S8SnTi2Zr (P2/m, No. 10), +1.5% equibiaxial strain in (001)
functional: rVV10
softest optical mode frequency at q = 0 (negative if unstable): -113.3 cm^-1

RbAg3Te2 (P-3m1), +1.6% biaxial strain in the (0001) plane
functional: r2SCAN
average volume per atom: 36.8 A^3/atom
expt.: unstrained RbAg3Te2 (C2/m): volume = 28.47 Å³/atom (diffraction)

Fe3PbSn2 (P-6m2, No. 187)
functional: PBEsol
DOS near E_F (about ±0.2 eV): 0.845 states/eV per atom
spin polarization near the Fermi level: -16.96 %
Voigt–Reuss–Hill shear modulus: 53.16 GPa
Young's modulus (Voigt–Reuss–Hill average): 135.1 GPa
elastic modulus C11: 184.4 GPa
elastic modulus C12: 86.75 GPa

AsIn4NP2 (R3m, No. 160)
functional: PBEsol
elastic modulus C33: 135.8 GPa
elastic modulus C44: 25.57 GPa
Hill-averaged Poisson ratio: 0.324
theoretical Vickers hardness (H_v, empirical model): 4.219 GPa
polycrystalline longitudinal sound velocity: 4.453 km s⁻¹
isotropic aggregate V_S: 2.272 km s⁻¹